crystal	space group	functional	mean density of states in a window of roughly ±0.2 eV centred on EF [states/eV per atom]	max. atomic spin moment ms [μB]	lab value
SrCr2As2	I4/mmm	DFT (PBEsol)	0.693	2.329	ordered moment 1.9 μB (polycrystal, for Cr, 12 K, neutron powder diffraction)